compound, symmetry, case, theory, remark, result, experimental value
TaPb2ScO6, "P4/mmm, no. 123", -, r2SCAN, doubtful, mean electron mass 0.47 m_e, -
CaLaAuGa, F-43m, -, r2SCAN, -, density of states within about 0.4 eV of the Fermi level 0.595 states/eV per atom, -
RuPt2AgAl4, R-3m, -, PBEsol, -, volume 14.2 Å³/atom, -
C7H6N2, P21, -, PET-OMAD-S+D3(BJ) (machine-learned potential), -, energy of formation -0.02 eV/atom, -
Cu5Zn4In, P4/mmm, -1.6% uniaxial strain along [110], PBEsol, -, "density of states within about 0.2 eV of the Fermi level 0.226 states/eV per atom; energy relative to the unstrained cell 1.316 meV/atom; uniaxial stress, positive in tension -2.222 GPa", -
InVHf2, "P4/mmm, no. 123", -, PBEsol, -, volume 19.1 Å³/atom, -
α-lead monoxide, -, -, HISS, -, calculated smallest direct gap 3.715 eV; hole mass (harmonic mean over directions) 2.462 m_e, "smallest direct gap 2.84 eV (300 K, optical absorption)"
Ag5Si3, "C2/m, no. 12", -, HSE03, -, density of states within about 0.2 eV of the Fermi level 0.292 states/eV per atom, -
AlNaSiSe4, "I-4, no. 82", -, DSH+SOC, -, calculated band gap 4.40 eV, -
AlZnCo2Cu2Ti2, "P-4m2, no. 115", -, PBEsol+SOC, -, density of states within about 0.2 eV of the Fermi level 0.926 states/eV per atom, -
scheelite-type potassium pertechnetate, -, +1.6% biaxial strain in the (001) plane, PBEsol, -, static permittivity 6.0, -
SnHf2SSe5, "P3m1, no. 156", -, LDA, doubtful: the gap is so narrow that the bands may be inverted, mean electron mass 0.41 m_e, -